A neutral missing N atom in Ga₂NAs in P3m1 (calculated in a cell of 36 atoms) was studied in LDA, where its density of states within about 0.4 eV of the Fermi level equals 0.169 states/eV per atom. Within PBEsol, Pb replacing Ga in indium gallium oxide InGaO₃ in R3̄ (doped with 25% lead) (remark: doubtful) is found to have a net spin moment of the cell of 0.438 μB and a largest spin moment on one atom of 0.109 μB. Within HSE06@PBE, the strontium calcium oxide SrCa₃O₄ in C2/m is found to have a theoretical band gap of 5.41 eV. the B2 muriate of potash (110) surface in Pm3̄m (15.9 Å thick) was studied in LDA, where its ionization energy equals 5.79 eV. Experimentally, KCl (Fm-3m) has an ionisation energy of 8.72 eV (photoelectric threshold). Within PBE+D3(BJ), a freestanding sheet of Mo₂SSe₃ in Pmn2₁ (1-layer slab) (remark: doubtful) is found to have an ionization energy of 5.57 eV. Within HSE06, the SnSiO₄ (110) surface in C222₁ (15.4 Å thick) is found to have a theoretical smallest direct gap of 4.626 eV. Within PBEsol, manganese monophosphide in Pnma is found to have a volume of 11.6 Å³/atom. As measured, it has a volume of 12.34 Å³/atom (diffraction). Within r2SCAN, a freestanding sheet of HfSSe in P3m1 (number of layers: 2) (remark: doubtful) is found to have an ionization energy of 5.96 eV. Within r2SCAN+rVV10, Sb replacing S in Mg₃SSe₂ in P3m1 (site fraction 1/4) is found to have a net spin moment of the cell of 0.999 μB and a largest spin moment on one atom of 0.296 μB. the vanadium niobium sulfide VNbS₄ in Cmmm was studied in PBEsol, where its formation energy equals -0.90 eV/atom. Within PBEsol+D3, a freestanding sheet of SnSTe in P3m1 (1-layer slab) (remark: doubtful) is found to have a work function of 5.60 eV. Na replacing Ca in calcium niobium oxide Ca₃NbO₄ in Pm3̄m (site fraction 1/12) was studied in r2SCAN+SOC (remark: doubtful: it includes the strain energy of another functional's geometry), where its substitution energy equals 1.36 eV. Cd₄SSe₃ in Cm was studied in PBE, where its formation energy equals -0.62 eV/atom. Within PBE+D3(BJ), BiSbSe₃ in R3m is found to have a bulk modulus of 46 GPa. The (001) face of ruthenium nickel silicide RuNiSi₂ in P2₁ (4.6 Å thick) was studied in PBE, where its work function equals 4.54 eV. Within PBE, Ga₂In₂SbP₃ in R3m (remark: doubtful: the cell and its end members may not have kept one structure) is found to have an energy of mixing from InGaP2 and InGaSb2 in the R3m structure of 77.52 meV/atom.